DFT results

Calculations on Bi6WO12 in R-3 with HSE yield a cell length a of 10.48 angstrom, a unit cell dimension c of 9.347 angstrom, a D_calc of 9.135 g/cc and an average nearest-neighbor distance ⟨dNN⟩ of 2.063 angstrom.

Calculations on the strontium yttrium silver selenide SrYAgSe3 in Cmcm with r²SCAN yield a cell length a of 4.183 angstrom, a lattice parameter b of 13.82 angstrom, a unit cell dimension c of 10.71 angstrom, a D_calc of 5.594 g/cc and an average nearest-neighbor distance ⟨dNN⟩ of 2.743 angstrom.

Calculations on F in Cmce (at 2 GPa) with HSE06+D3 yield a cell length a of 4.863 angstrom, a lattice parameter b of 3.313 angstrom, a unit cell dimension c of 6.484 angstrom, a D_calc of 2.416 g/cc, an average nearest-neighbor distance ⟨dNN⟩ of 1.388 angstrom and a minimum distance from F to its nearest neighbors of 1.388 angstrom. Experiment gives F2 (solid) at ambient pressure a density of 1.9 g/cm³.

Calculations on RhCo3 in Imm2 with GGA-PBEsol yield a cell length a of 2.560 angstrom, a lattice parameter b of 8.117 angstrom, a unit cell dimension c of 4.364 angstrom, a D_calc of 10.24 g/cc and an average nearest-neighbor distance ⟨dNN⟩ of 2.478 angstrom.

With r2SCAN+D3(BJ), we obtain for the titanium tin platinum selenide TiSn2Pt2Se10 in C2/m (under 6 GPa) a cell length a of 32.05 angstrom, a lattice parameter b of 3.683 angstrom, a unit cell dimension c of 5.327 angstrom, a D_calc of 7.739 g/cc, an average nearest-neighbor distance ⟨dNN⟩ of 2.530 angstrom and a minimum distance from Ti to its nearest neighbors of 2.547 angstrom.

Calculations on intermetallic Pt4CoCuAl6 in I4/mmm (ε_biax = -0.5% in the (001) plane) with r²SCAN yield a cell length a of 4.289 angstrom, a unit cell dimension c of 17.77 angstrom, a D_calc of 10.82 g/cc, an average nearest-neighbor distance ⟨dNN⟩ of 2.566 angstrom, a minimum distance from Al to its nearest neighbors of 2.541 angstrom and a d_max from Al to its first coordination shell of 3.078 angstrom.

With r²SCAN, we obtain for ordered In0.25Al0.75Sb0.75As0.25 in P3m1 a cell length a of 4.334 angstrom, a unit cell dimension c of 14.33 angstrom, a D_calc of 4.532 g/cc, an average nearest-neighbor distance ⟨dNN⟩ of 2.621 angstrom, a minimum distance from Sb to its nearest neighbors of 2.661 angstrom and a d_max from Sb to its first coordination shell of 2.820 angstrom.

Calculations on MgGa2SiN4 in I-42m with r²SCAN yield a cell length a of 4.540 angstrom, a unit cell dimension c of 8.514 angstrom, a D_calc of 4.690 g/cc and an average nearest-neighbor distance ⟨dNN⟩ of 1.842 angstrom.

Calculations on In3Te4 in R-3m with r2SCAN+D3(BJ) yield a cell length a of 4.270 angstrom, a unit cell dimension c of 41.24 angstrom, a D_calc of 6.538 g/cc, an average nearest-neighbor distance ⟨dNN⟩ of 2.933 angstrom, a minimum distance from In to its nearest neighbors of 2.864 angstrom and a d_max from In to its first coordination shell of 3.208 angstrom. Experiment gives it a = 4.27, c = 40.9 Å (hR7).

With GGA-PBEsol, we obtain for fergusonite LuNbO4 in C2/c (ε_biax = +4.5% in the (001) plane) a cell length a of 7.259 angstrom, a lattice parameter b of 11.26 angstrom, a unit cell dimension c of 5.106 angstrom, a D_calc of 7.709 g/cc, an average nearest-neighbor distance ⟨dNN⟩ of 1.927 angstrom and a minimum distance from Lu to its nearest neighbors of 2.246 angstrom. Experiment gives LuNbO4 (C2/c) a = 6.981, b = 10.827, c = 5.041 Å (single crystal, single-crystal X-ray diffraction, on the paper's own axes).

With r2SCAN+D3(BJ), we obtain for VWS3Se in P3m1 (at 6 GPa) a cell length a of 3.152 angstrom, a unit cell dimension c of 23.25 angstrom, a D_calc of 6.805 g/cc, an average nearest-neighbor distance ⟨dNN⟩ of 2.377 angstrom, a minimum distance from S to its nearest neighbors of 2.330 angstrom and a d_max from S to its first coordination shell of 2.384 angstrom.

Calculations on IrPt2Ru3Sn3Ti3 in Imm2 (ε_[100] = +2.25%, uniaxial) with r²SCAN yield a cell length a of 4.248 angstrom, a lattice parameter b of 12.30 angstrom, a unit cell dimension c of 7.300 angstrom, a D_calc of 12.06 g/cc, an average nearest-neighbor distance ⟨dNN⟩ of 2.722 angstrom and a minimum distance from Ti to its nearest neighbors of 2.698 angstrom.

Calculations on Br3F in Cmc2_1 (under 4 GPa) with HSE06+D3 yield a cell length a of 6.439 angstrom, a lattice parameter b of 8.084 angstrom, a unit cell dimension c of 7.183 angstrom, a D_calc of 4.596 g/cc, an average nearest-neighbor distance ⟨dNN⟩ of 2.114 angstrom and a minimum distance from Br to its nearest neighbors of 1.882 angstrom.

With GGA-PBEsol, we obtain for NpCr2Ge2 in I4/mmm a cell length a of 3.886 angstrom, a unit cell dimension c of 10.92 angstrom, a D_calc of 9.797 g/cc and an average nearest-neighbor distance ⟨dNN⟩ of 2.559 angstrom. Experimentally, NpCr2Ge2 (I4/mmm) has a = 3.909 Å (ThCr2Si2 type).

Calculations on KLaHf2O6 in Amm2 (started as Amm2) with r²SCAN yield a cell length a of 8.237 angstrom, a lattice parameter b of 5.768 angstrom, a unit cell dimension c of 5.781 angstrom, a D_calc of 7.630 g/cc, an average nearest-neighbor distance ⟨dNN⟩ of 2.188 angstrom and a minimum Hf–neighbor distance d_min of 2.031 angstrom.

With r2SCAN+D3(BJ), we obtain for C4S6 in P21/c a cell length a of 7.546 angstrom, a lattice parameter b of 10.44 angstrom, a unit cell dimension c of 9.893 angstrom, a D_calc of 2.138 g/cc, an average nearest-neighbor distance ⟨dNN⟩ of 1.603 angstrom and a conventional-cell β of 106.5 deg.